{"formula": "CuMnInSe2", "sg": "Cm", "xc": "DFT (r2SCAN)", "formation enthalpy [eV per atom]": -0.51}
{"formula": "dibarium silicide", "sg": "Fm-3m", "xc": "hybrid DFT (HSE06)", "formation enthalpy [eV per atom]": -0.35, "measured": "Ba2Si (Pnma): formation enthalpy = -107 kJ/mol (powder, Knudsen effusion vapour pressures)"}
{"formula": "LaPtSi3", "sg": "I4mm", "xc": "DFT (r2SCAN)", "formation enthalpy [eV per atom]": -0.88}
{"formula": "ZrIBr", "sg": "Pnma", "xc": "r2SCAN+rVV10", "formation enthalpy [eV per atom]": -1.28}
{"formula": "Na4Bi2Te", "sg": "C2/m", "xc": "r2SCAN+rVV10", "formation enthalpy [eV per atom]": -0.66}
{"formula": "CaHSeI", "sg": "P63mc", "xc": "r2SCAN+rVV10", "formation enthalpy [eV per atom]": -1.24}
{"formula": "Mg2AuAl3", "sg": "R-3m", "xc": "DFT (r2SCAN)", "formation enthalpy [eV per atom]": -0.21}
{"formula": "In5Cr3O12", "sg": "I213", "xc": "r2SCAN+U", "formation enthalpy [eV per atom]": -2.04}
{"formula": "NaTlMg2F6", "sg": "R3", "xc": "DFT (r2SCAN)", "formation enthalpy [eV per atom]": -3.25}
{"formula": "Rb2SrBeI6", "sg": "Cmc21", "xc": "DFT (r2SCAN)", "formation enthalpy [eV per atom]": -1.47}
{"formula": "rock salt cadmium sulfide", "xc": "hybrid DFT (HSE06)", "formation enthalpy [eV per atom]": -0.64, "measured": "CdS (greenockite, P63mc): formation enthalpy = -161.9 kJ/mol (298.15 K)"}
{"formula": "rubidium niobate", "sg": "R3m", "xc": "r2SCAN+rVV10", "formation enthalpy [eV per atom]": -2.77}
{"formula": "CaCoPt2Si2", "sg": "Cmmm", "xc": "DFT (r2SCAN)", "formation enthalpy [eV per atom]": -0.83}
{"formula": "TiFe6Si", "sg": "P4/mmm", "xc": "DFT (r2SCAN)", "formation enthalpy [eV per atom]": -0.17}
{"formula": "CuAlSi", "sg": "F-43m", "xc": "DFT-LDA", "formation enthalpy [eV per atom]": -0.14}
{"formula": "WReAl", "sg": "P4/mmm", "xc": "DFT (r2SCAN)", "formation enthalpy [eV per atom]": -0.26}